DFT results

WC predicts that chalcopyrite CuInS2(110) surface in #122 (film 3.9 angstroms in thickness) has an IP of 5.39 eV. Experimentally, CuInS2 (I-42d) has an ionisation energy of 5.05 eV. LDA predicts that Se substituting for S (next to 1 Sn and 2 Zr) in ZrSnS4 in Imma (1 in 16) has a length of lattice vector a of 7.200 angstrom, a cell parameter along the b axis of 7.137 angstrom, a unit-cell edge length c of 10.43 angstrom, a mean dopant–neighbour distance over the 3 closest atoms of 2.699 angstrom and an atomic volume change ΔΩ/Ω0 of 0.564 %. LDA gives ordered Al0.5Ga0.5P0.5As0.5 in #6 a mean atomic volume of 21.0 A^3/atom. HSE06+D3(BJ) gives orthorhombic MgSiN2 in #33 a calculated Eg of 5.38 eV. In experiments on it, the band gap is 5.6 eV (X-ray emission and absorption). PET-OMat-S (machine-learned potential) gives ZrTiPt2Si4 in Pm a Voigt–Reuss–Hill shear modulus of 32.12 GPa, a modulus of elasticity (Hill average) of 89.67 GPa and a VRH Poisson's ratio of 0.396. PBE gives NbVO5(100) surface in #31 (film 3.7 angstroms in thickness) an IP of 7.04 eV. PBE predicts that AuGaAl(110) surface in #216 (film 10.8 angstroms in thickness) has a DOS near EF (about ±0.2 eV) of 0.367 states/eV per atom. LDA predicts that a 2D sheet of NbSnPtSe5S (remark: doubtful: it includes the strain energy of another functional's geometry) has a formation energy from the elements of -0.44 eV/atom. LDA gives a 2D sheet of WAsBr in #186 (1L) (remark: doubtful) an IP of 6.09 eV. PBEsol gives Zr2Si(100) surface in #140 (film 6.6 angstroms in thickness) a surface energy per unit area of 2.64 J/m². HSEsol gives Zn incorporated on the Ga sublattice (Zn_Ga) (site 2 of 2) in GaAl2N3 in #8 (site fraction 1/6) a calculated widest band gap in the vicinity of the Fermi level of 3.762 eV and a calculated HOMO-LUMO energy gap ΔEHL of 0.000 eV. Measurements on GaAl2N3 (alloy, P63mc) find a band gap of 4.87 eV (film, optical transmittance and reflectance). HSE06@PBE gives the (010) surface of Ta3N5 in Cmcm (10.2 Å film) an E_vac − E_CBM of 4.27 eV. PBE+D3 gives the (11-20) surface of GaAlO3 in R3c (9.9 Å film) an IP of 7.03 eV. r2SCAN predicts that a neutral N monovacancy (V_N) in ordered In0.25Ga0.25Al0.5N in #111 (32-atom supercell) has an average nearest-neighbor outward relaxation at the defect site of -0.012 angstrom and a largest host-atom relaxation distance of 0.410 angstrom. r2SCAN gives MnP-type PdSi in #62 a DOS near EF (about ±0.4 eV) of 0.241 states/eV per atom. PBEsol predicts that ZrSi2(110) surface in #63 (film 14.3 angstroms in thickness) has an average nearest-neighbour interatomic distance of 2.531 angstrom, a slab thickness between the outermost nuclei of 13.12 angstrom and a minimum distance between any two atoms of 2.384 angstrom. PW91 predicts that the (001) surface of clinopyroxene MgGeO3 in C2/c (10.2 Å film) has an IP of 6.17 eV. vdW-DF-cx gives CoAl(11-20) surface in #166 (film 9.4 angstroms in thickness) a vacuum work function of 4.28 eV. PET-OMat-S (machine-learned potential) predicts that As incorporated on the Te sublattice (As_Te) (site 1 of 3) in ordered MoSe0.5Te1.5 in #156 (site fraction 1/12) (remark: doubtful: it includes the strain energy of another functional's geometry) has a substitution energy of 0.48 eV. HSE06 gives Pb substituting for Ga in GaAl3O6 in R3 (1 in 4) a calculated widest band gap in the vicinity of the Fermi level of 2.265 eV, a calculated HOMO-LUMO energy gap ΔEHL of 1.163 eV, a net magnetic moment of the simulation cell (spin only) of 0.988 Bohr magnetons and a largest single-site spin moment (m_max) of 0.249 Bohr magnetons. In the lab, GaAl3O6 (alloy, R-3c) shows a band gap of 7.88 eV (film, XPS energy-loss onset). PBE predicts that a neutral As interstitial in Ga2NAs in P3m1 (36-atom cell, from the pure elements) has an energy of formation of 1.65 eV. PBEsol predicts that monoclinic Cu2GeS3(010) surface (film 11.1 angstroms in thickness) has an average nearest-neighbour interatomic distance of 2.236 angstrom, a slab thickness between the outermost nuclei of 9.792 angstrom and a minimum distance between any two atoms of 2.196 angstrom. PBE+D3(BJ) predicts that In3Al2GaSe6 in #8 (remark: doubtful) has an electron effective mass of 0.26 m_e. PBEsol predicts that ordered Ta0.5Nb0.5(010) surface in #65 (film 9.3 angstroms in thickness) has a DOS near EF (about ±0.2 eV) of 1.330 states/eV per atom.